How well do first-principles methods describe C6H6CeNO8S (P-1)?

Volume. Measurements give 10.69 Å³/atom (293 K, diffraction). Calculations give 10.41 Å³/atom with r²SCAN+rVV10.